DFT results

According to DFT-PBE, MoWCa2O8 in C2 (+1% biaxial strain parallel to (010), zero out-of-plane strain) has an average nearest-neighbour interatomic distance of 1.917 Å, a minimum first-shell coordination distance d_min of O of 1.761 Å and a distance from O to its farthest first-shell neighbor of 1.938 Å.
According to MS2, body-centered cubic gold (remark: doubtful) has an average DOS within approximately ±0.2 eV of the Fermi level of 0.277 states/eV per atom.
According to DFT-r2SCAN, a free-standing 2D crystal of titanium(III) bromide (fixed TiCl3 cell) has a calculated electronic band gap of 0.24 eV.
According to DFT-PBE, Ti2NBr in Pmm2 has a distance from Br to its farthest first-shell neighbor of 3.418 Å.
According to SevenNet-l3i5 (machine-learned potential), Na2K2OI2 in I4/mmm has a VRH shear modulus G of 7.07 GPa, a Young's modulus (Voigt–Reuss–Hill average) of 18.63 GPa, an elastic stiffness coefficient c11 of 27.75 GPa, an elastic stiffness coefficient c12 of 5.42 GPa, an elastic stiffness coefficient c13 of 12.77 GPa and an elastic stiffness coefficient c33 of 42.59 GPa.
According to PET-OMat-S (machine-learned potential), cubic perovskite PbSnO3 in Pm-3m (at 4 GPa, started as Pmmm) has a mean atomic volume of 13.7 Å³ per atom. Measurements on PbSnO3 (Fd-3m) at ambient pressure find a volume of 15.39 Å³/atom (diffraction).
According to PBE+U, VZnCsO4 in Pna21 has a length of lattice vector a of 9.444 Å, a cell length b of 9.973 Å and a lattice parameter c of 5.782 Å.
At the rev-vdW-DF2 level, WSnSe4 in Pmn21 (at 1 GPa) shows a length of lattice vector a of 3.565 Å, a cell length b of 6.891 Å, a lattice parameter c of 11.64 Å, a mass per unit volume of 7.180 g/cm^3, an average nearest-neighbour interatomic distance of 2.549 Å and a minimum first-shell coordination distance d_min of Sn of 2.714 Å.